Simulation summary

Crystal  Symmetry  Case  Theory  Remark  Result  observed
K2CuF4  Cmce  -  r2SCAN  -  mean atomic volume 15.4 A^3/atom  volume = 15.85 Å³/atom (diffraction)
As4 Ge1 Hg2 Si1  I4̄  CB electrons  r2SCAN + SOC  The undoped crystal's own electrons and holes change the coefficient by 10 μV/K or more up to 10¹⁸ per cm³ at 300 K, up to 10¹⁸ at 600 K and up to 10¹⁹ at 900 K, and the second set's often at heavier doping and lower temperature too. Those values hang on the gap, and on giving electrons and holes the same relaxation time. r2SCAN usually makes a gap too narrow  S (300 K, doping 1e+18 cm⁻³) -86 μV/K; S (300 K, doping 1e+19 cm⁻³) -35 μV/K  -
Cl3 Mn1 Tl1  Pnma  -  r2SCAN+U+rVV10  -  maximum phonon frequency 274 1/cm; maximum longitudinal phonon frequency at the Gamma point 273 1/cm; DOS-weighted average phonon frequency ω_av 132 1/cm; Debye temperature θ_D from the average phonon frequency 254 K; maximum phonon gap width Δω_max 0 1/cm; phonon zero-point energy E_ZP 24.6 meV/atom  -
half-Heusler TiIrSb  -  CB electrons  r2SCAN + SOC  The undoped crystal's own electrons and holes change the coefficient by 10 μV/K or more up to 10¹⁹ per cm³ at 900 K, and the second set's often at heavier doping and lower temperature too. Those values hang on the gap, and on giving electrons and holes the same relaxation time. HSE06 gives these bands a gap of 1.59 eV  S (600 K, doping 1e+18 cm⁻³) -661 μV/K; S (600 K, doping 1e+19 cm⁻³) -464 μV/K; S (600 K, doping 1e+20 cm⁻³) -274 μV/K; S (600 K, doping 1e+21 cm⁻³) -138 μV/K  -
TiVF6  R-3  at 300 K  r2SCAN+U  -  cubic-to-harmonic force ratio in percent at classical thermal displacements 21; percent 4-phonon contribution to τ⁻¹ of heat-carrying phonons 14; coherences' conductivity κ_C as a percentage of total lattice thermal conductivity 6  -
pirquitasite (Ag₂ZnSnS₄)  I4̄  CB electrons  HSE06 + SOC  -  maximum S²σ/τ at 300 K 1.7 ×10¹⁰ W/(m K² s); maximum S²σ/τ at 600 K 4.6 ×10¹⁰ W/(m K² s); maximum S²σ/τ at 900 K 8.2 ×10¹⁰ W/(m K² s)  -
gamma-KNO₃  -  -  r2SCAN  signs depend on the cell's orientation  e15 coefficient 0.09 C/m²; e22 coefficient 0.03 C/m²; e31 coefficient -0.05 C/m²; e33 coefficient -0.29 C/m²  -
NaPt3B  P6/mmm  -  PBEsol + SOC  -  ħω_p 5.1 eV; v_F,rms 0.70 ×10⁶ m/s; D(E_F) including both spins 0.30 per eV per atom; electron-phonon coupling strength 0.22; λ_tr 0.22; median phonon energy weighted by α_tr²F(ω)/ω 11 meV  -
Au2 Ga2 Sr1  P4/nmm  -  r2SCAN  -  maximum phonon frequency 185 1/cm; DOS-weighted average phonon frequency ω_av 106 1/cm; Debye temperature θ_D from the average phonon frequency 203 K; maximum phonon gap width Δω_max 0 1/cm; phonon zero-point energy E_ZP 19.7 meV/atom; specific isochoric heat capacity c_v at T = 298 K 0.196 J/(g K)  -
hexagonal Y₂O₂S  P3̄m1  -  HSE06  -  high-frequency relative permittivity 4.53; real part of the refractive index 2.13; birefringence magnitude 0.011; below-gap reflectance 0.130; electronic polarizability 10.6 Å³ per formula unit  refractive index = 2.16
Ag1 Al1 Ge1 S4  I4̄  -  r2SCAN  signs depend on the cell's orientation  Pockels coefficient r41 3.82 pm/V; Pockels coefficient r63 2.89 pm/V; Pockels coefficient r13 0.15 pm/V; Pockels coefficient r51 0.00 pm/V  -
Al1 Ga3 P4  P4̄3m  -  HSE06  -  high-frequency relative permittivity 8.47; real part of the refractive index 2.91; birefringence magnitude 0.000; below-gap reflectance 0.239; electronic polarizability 27.7 Å³ per formula unit  -